Simulation summary

Experimentally, PbSO3 (phase not stated) has a formation enthalpy of -669.9 kJ/mol, or -1.389 eV/atom (298 K). We ran GGA-PBE on scotlandite (PbSO3) (remark: doubtful: it includes the strain energy of another functional's geometry) and found that its E_form is -1.26 eV/atom.
We ran MACE-MPA-0 (machine-learned potential) on an As-for-Se substitution in Cd2HgSeTe2 (P3m1) (1 in every 4 substituted) and found that its energy of substitution is 1.18 eV.
When the (110) surface plane of CsRbGeF6 (F-43m) (t_film = 6.4 Å) is calculated with GGA-PBE, the calculated VBM–CBM gap is 5.99 eV.
When an Al-for-Si substitution in Si2GeSn (P-4m2) (1 in every 16 substituted) is calculated with GGA-PBEsol (remark: doubtful: it includes the strain energy of another functional's geometry), the energy of substitution is 0.18 eV.
When a (11-20) slab of AlBN2 (film thickness ~9 Å, {110}-oriented with respect to the parent cubic axes, Sb in place of the outermost N) is calculated with GGA-PBEsol, the calculated VBM–CBM gap is 1.05 eV.
We ran WC on the (001) surface plane of TiGeSi (C2/c) (t_film = 10.8 Å) and found that its density of states within about 0.2 eV of the Fermi energy is 0.652 states/eV per atom.
We ran GGA-PBE on the (010) surface plane of Au2O3 (Fdd2) (t_film = 12.8 Å) (remark: doubtful: it includes the strain energy of another functional's geometry) and found that its surface formation energy is 1.34 J m⁻².
When Al4P3As (Amm2) is calculated with DFT-LDA, the atomic volume is 20.6 Å^3/atom.
When Fe2Pt3Ni (P2/m) is calculated with EAM (force field) (remark: without LO-TO splitting), the highest phonon wavenumber at q = 0 (without LO–TO splitting) is 238 cm^-1.
We ran MACE-MPA-0 (machine-learned potential) on the (010) surface plane of CoAgCu (P21/m) (t_film = 6.7 Å) and found that its surface formation energy is 1.12 J m⁻².
When a P-for-Se substitution (next to 3 Ti) in MoTiSe2Te2 (P3m1) (1 in every 8 substituted) is calculated with r2SCAN+D3(BJ), the density of states within about 0.4 eV of the Fermi energy is 0.300 states/eV per atom.
In the lab, AlSb (F-43m) shows a volume of 28.86 Å³/atom (diffraction). When AlSb is calculated with PBE+D4, the atomic volume is 29.1 Å^3/atom.